First-principles data

r²SCAN+rVV10 gives AgNi2Cu3 in P6/mmm an average volume per atom of 12.7 Å³/atom.
r2SCAN meta-GGA gives HfS in #216 an average volume per atom of 22.6 Å³/atom.
DFT (PBEsol) predicts that BeSeO4 in I-4 has an average volume per atom of 13.1 Å³/atom.
OFR2 gives TiCu2Si in #123 an average volume per atom of 12.9 Å³/atom.
HISS gives Au2GeSSe2 in #36 an average volume per atom of 29.0 Å³/atom.
DFT (PBEsol) predicts that Ba2NF in #166 (+2.4% (0001) biaxial strain) has an average volume per atom of 22.8 Å³/atom.
rMS-RPBEl predicts that BaGaAlSe4 in #125 has an average volume per atom of 30.7 Å³/atom.
r2SCAN meta-GGA gives ordered In0.75Ga0.25As0.75Sb0.25 in #8 an average volume per atom of 28.6 Å³/atom.
r²SCAN+rVV10 predicts that Sr2CuO3 in #71 ([001] axis strained uniaxially by -2%) has an average volume per atom of 14.2 Å³/atom. In the lab, unstrained Sr2CuO3 (Immm) shows a volume of 14.54 Å³/atom (diffraction).
PET-MAD-S 1.6 (machine-learned potential) gives CdHg3S3Te in R3m an average volume per atom of 28.2 Å³/atom.
rigid-ion Morse (force field) predicts that ZrO2 in C2/m has an average volume per atom of 15.1 Å³/atom. In experiments on ZrO2 (P21/c), the volume is 11.72 Å³/atom (diffraction).
PET-MAD-S 1.6 (machine-learned potential) gives RbBaHgBi in #216 an average volume per atom of 39.5 Å³/atom.
HSE06 hybrid DFT gives In7N3As3Sb in #44 ([001] axis strained uniaxially by -1.6%) an average volume per atom of 22.7 Å³/atom.
HSE06 hybrid DFT gives Cu3In3SeS5 in #157 an average volume per atom of 22.2 Å³/atom.
PET-OMat-S (machine-learned potential) gives MgY2GeO6 in #148 an average volume per atom of 11.4 Å³/atom.
DFT (PBEsol) gives V2Sn in #139 (external pressure of 6 GPa) an average volume per atom of 14.9 Å³/atom.
r2SCAN meta-GGA predicts that MgAg2GeSe4 in #82 has an average volume per atom of 25.8 Å³/atom.
r2SCAN meta-GGA predicts that ZrTi3O2S2 in P3m1 has an average volume per atom of 12.9 Å³/atom.
rVV10 gives ZrSSe in #11 (+0.75% (100) biaxial strain) an average volume per atom of 25.0 Å³/atom.
r2SCAN meta-GGA gives TaNbP2 in Pmm2 an average volume per atom of 15.8 Å³/atom.
r2SCAN meta-GGA gives WSi in P4/nmm an average volume per atom of 14.0 Å³/atom.
SOGGA11 gives MgZn2WN4 in #121 an average volume per atom of 12.5 Å³/atom.
SevenNet-0 (machine-learned potential) predicts that YZnSn2 in #129 has an average volume per atom of 23.8 Å³/atom.
vdW-DF3-opt1 predicts that RbAlBr6 in #1 has an average volume per atom of 35.5 Å³/atom.